Computed values

- UIr3B2 (P6/mmm), +0.5% uniaxial strain along [0001]: OFR2 calculated VBM–CBM gap 0.00 eV; vs measured: unstrained UIr3B2 (phase not stated): band gap 0 eV (a metal, no gap)
- Pb3Ag2Zn2P4 (P-3m1), on the lattice of Ca3Ag2Zn2P4: v2-sregTM calculated VBM–CBM gap 0.00 eV
- C22H24S2 (P-1), at 0.5 GPa: Hartree-Fock calculated VBM–CBM gap 8.55 eV
- MgGaF5 (C2/c): revM06 calculated VBM–CBM gap 10.21 eV
- carbon bisulfide (CS2) (P42/mnm): HSE06+D3 calculated VBM–CBM gap 4.06 eV
- AuIn (P21/m): HSE06 calculated VBM–CBM gap 0.00 eV; vs measured: AuIn (phase not stated): band gap 0 eV (a metal, no gap)
- Ta3V2CN4 (P3m1): HSE06 calculated VBM–CBM gap 0.00 eV
- Y3InS6 (Cmc21), -2.25% strain along the [100] axis, no transverse cell relaxation: HSE06 calculated VBM–CBM gap 2.90 eV
- InSiGe2C3N (Pm): LDA calculated VBM–CBM gap 1.95 eV
- AuPd4Sb (R-3m): HLE17 calculated VBM–CBM gap 0.00 eV
- Pt4GeTe5 (R-3m), +2.4% equibiaxial strain in (11-20), other strain components zero: HISS calculated VBM–CBM gap 0.00 eV
- diindium trioxide (In2O3) (Cmcm): HSE06 calculated VBM–CBM gap 1.89 eV; vs measured: In2O3 (cubic, Ia-3): band gap 2.8 eV
- Cu6SbSn (P-6m2): HISS calculated VBM–CBM gap 0.00 eV
- MgGa2Te4 (C2): HSE06 calculated VBM–CBM gap 2.26 eV
- SnW2Se4Te2 (P3m1): r²SCAN calculated VBM–CBM gap 0.00 eV
- chromium ditelluride (CrTe2) (Pnnm), -1% (001) biaxial strain: HSE06 (remark: not the ground state) calculated VBM–CBM gap 0.00 eV
- Y4AsC2Se (P2/m): PBEsol calculated VBM–CBM gap 0.00 eV
- IrBiSe (P213), ε_[111] = -1.6%, uniaxial: WC calculated VBM–CBM gap 0.52 eV
- Sc4Ta2O11 (P-1): r²SCAN calculated VBM–CBM gap 4.16 eV
- Ag2CdSiSe2Te2 (Cm): HSE06 calculated VBM–CBM gap 1.18 eV
- Na4CuP2 (R-3m): HSE06 calculated VBM–CBM gap 0.00 eV
- Ir5Pt3Ni2 (Cm), Cm configuration, 48% heteroatomic pairs: r²SCAN calculated VBM–CBM gap 0.00 eV
- caesium iodate (CsIO3) (R3m): PBEsol+D3(BJ) calculated VBM–CBM gap 2.48 eV; vs measured: band gap 4.2 eV (powder)
- TiAgCuAl (F-43m), constrained to the ScAgCuAl lattice: MS1 calculated VBM–CBM gap 0.00 eV
- InNi8CuSn2 (P3m1): HSE06 calculated VBM–CBM gap 0.00 eV
- Sn2GeZnSe4 (Pm): HSE06 calculated VBM–CBM gap 0.57 eV
- CdHg7Te8 (R3m): HSE06 calculated VBM–CBM gap 0.00 eV
- Sr5PbSe6 (P-31m), constrained to the Sr5PbTe6 lattice: PBEsol calculated VBM–CBM gap 2.29 eV
- MnNi3Pt (I4mm): HSE06 (remark: not the ground state) calculated VBM–CBM gap 0.00 eV
- ScHfAu4Si2 (Amm2), -0.8% biaxial strain in the (001) plane: HSE06 calculated VBM–CBM gap 0.00 eV
- HfNb3N2 (P4mm), constrained to the HfW3N2 lattice: r²SCAN calculated VBM–CBM gap 0.00 eV
- ZnPbTe2 (P4/mmm): HSE06 calculated VBM–CBM gap 0.00 eV